Task: estimate the PW91 result for TaNbCN [P3m1].
Answer: volume 11 Å3/atom

Q: What does PET-OMAD-S (machine-learned potential) give for tetragonal Cd₂SSe [#115]?
A: The volume is 26 Å3/atom.

Q: What does PBE+D3(BJ) give for orthorhombic LuLaTe₆ [#38] (+1.2% uniaxial strain along [100])?
A: The volume is 30 Å3/atom.

Task: estimate the PBE result for SrPt2As2 [P4/nmm] (+0.75% uniaxial strain along [100]).
Answer: volume 21 Å3/atom

Task: estimate the PBE result for monoclinic Fe₄Co₂PtNi [#12] (-2% biaxial strain in the (001) plane).
Answer: volume 12 Å3/atom

Task: estimate the rVV10 result for AlB3N4 [R3m] (at 1 GPa).
Answer: volume 10 Å3/atom

Q: What does r2SCAN give for stannite Cu₂CdGeSe₄ (+1.5% biaxial strain in the (110) plane)?
A: The volume is 24 Å3/atom.

In the lab, Si (Ia-3) shows a volume of 18.26 Å³/atom (diffraction).
Task: estimate the Tersoff (force field) result for Si-III.
Answer: volume 18 Å3/atom

Task: estimate the LDA result for SnC [P63/mmc].
Answer: volume 20 Å3/atom

Task: estimate the LDA result for trigonal MgCdTe₂ [#156].
Answer: volume 33 Å3/atom

Q: What does PET-OMAD-S (machine-learned potential) give for monoclinic Al₈O₈TeSe₃ [#12] (at 7.5 GPa)?
A: The volume is 15 Å3/atom.

Q: What does MACE-MPA-0 (machine-learned potential) give for tetragonal ZnHgTe₂ [#123]?
A: The volume is 27 Å3/atom.